When TiAl2 in Cmmm is calculated with DFT-PBEsol, the DOS within ~0.2 eV of E_F is 0.442 states/eV per atom.
When NiAs-type scandium monotelluride (+3% biaxial strain in the (0001) plane) is calculated with SCAN (remark: doubtful), the average Fermi velocity is 3.773 10⁵ m/s.
When α-NaAlO2 in R-3m (+1% uniaxial strain along [1-100]) is calculated with PBE0@PBE, the calculated VBM–CBM gap is 7.12 eV.
When 1T-vanadium disulfide (on the lattice of TiS2) is calculated with rev-vdW-DF2, the ⟨d_NN⟩ is 2.393 angstrom and the mean V-site bond distance (CN = 6) is 2.393 angstrom.
When Co2Cu3Ni in P-3m1 is calculated with PET-OMat-S (machine-learned potential), the lowest zone-center optical phonon frequency (negative if imaginary) is 97.35 cm-1.
We ran DFT-PBE on Al3As2Ga2P3 in Cm (-4.5% biaxial strain in the (100) plane) and found that its energy relative to the unstrained structure is 46.06 meV per atom and its mean in-plane stress (negative in compression) is -7.724 GPa.
When α-chromium metal is calculated with DFT-PBEsol, the DOS within ~0.2 eV of E_F is 0.687 states/eV per atom, the average Fermi velocity is 5.375 10⁵ m/s, the Drude plasma energy ħω_p averaged over directions is 7.286 eV and the directionally averaged resistivity–mean free path product is 5.773 10⁻¹⁶ Ω m².
When W2IrCo5 in Amm2 (on the lattice of Ta2IrCo5) is calculated with DFT-r2SCAN, the calculated VBM–CBM gap is 0.00 eV.
When TiVN2 in Pmm2 is calculated with SevenNet-l3i5 (machine-learned potential), the lowest zone-center optical phonon frequency (negative if imaginary) is 169.5 cm-1.
We ran DFT-PBEsol on ClPSnSr in R3m and found that its ΔE_f is -1.22 eV per atom.
When Mg3As2 (Pn-3m) is measured, the volume is 22.70 Å³/atom (diffraction). When Mg3As2 in Pn-3m is calculated with PET-OMat-S (machine-learned potential), the volume per atom is 24.1 Å3/atom.
When GeO4Sn in Cmmm (-0.75% biaxial strain in the (001) plane) is calculated with DFT-PBEsol, the lattice parameter a is 6.402 angstrom, the b lattice parameter is 6.513 angstrom, the cell length c is 3.077 angstrom, the mass density is 6.610 g/cc, the ⟨d_NN⟩ is 1.922 angstrom and the minimum first-shell coordination distance d_min of O is 1.868 angstrom.
We ran SevenNet-0 (machine-learned potential) on MgO4Zn3 in P3m1 and found that its volume per atom is 12.4 Å3/atom.
When SiBr3 in C2/m is calculated with DFT (LDA), the calculated VBM–CBM gap is 3.80 eV.
We ran DFT-PBEsol on Al6CoNiRu in P-3m1 and found that its lattice parameter a is 4.020 angstrom, its cell length c is 19.73 angstrom, its mass density is 4.577 g/cc, its ⟨d_NN⟩ is 2.439 angstrom, its minimum first-shell coordination distance d_min of Ru is 2.477 angstrom and its longest Ru–neighbour distance in the first coordination sphere is 2.550 angstrom.
When H6Pb2Zn in I4/mmm is calculated with WC, the calculated VBM–CBM gap is 0.00 eV.
We ran SCAN on C3Ge2Si5 in I-4m2 (+0.8% biaxial strain in the (001) plane) and found that its calculated VBM–CBM gap is 0.00 eV.
Experimentally, Co5Gd (P6/mmm) has a = 4.979, c = 3.972 Å (CaCu5 type) and a density of 8.86 g/cm³. When CaCu5-type Co5Gd is calculated with DFT-PBEsol (remark: not the ground state), the lattice parameter a is 4.838 angstrom, the cell length c is 3.905 angstrom, the mass density is 9.480 g/cc and the ⟨d_NN⟩ is 2.466 angstrom.
We ran MEAM (force field) on Co3Mn5 in I4/mmm and found that its volume per atom is 11.7 Å3/atom.
We ran DFT (LDA) on HPbSbSn in Amm2 and found that its calculated VBM–CBM gap is 0.00 eV.
When Al3N4Sc in Cm (on the lattice of GaAl3N4) is calculated with DFT-PBEsol (remark: doubtful), the CBM effective mass is 1.10 m₀.
When Ge3Si5Ti8 in Cm (at 8 GPa) is calculated with DFT (LDA), the calculated VBM–CBM gap is 0.00 eV.
In the lab, unstrained Mn2NdSi2 (I4/mmm) shows an ordered moment of 2.83 μB (for Nd, 1.6 K, neutron diffraction). We ran PBEsol+U on Mn2NdSi2 in I4/mmm (+2.25% uniaxial strain along [110]) and found that its DOS within ~0.2 eV of E_F is 0.572 states/eV per atom, its spin polarization near the Fermi level is -13.16 % and its maximum atom-resolved spin moment is 2.957 μB.
We ran Stillinger-Weber (force field) on a sheet of molybdenum ditelluride (+1% biaxial strain in its plane) and found that its energy relative to the unstrained structure is 2.391 meV per atom and its mean in-plane 2D stress (positive = tensile) is 1.018 N/m.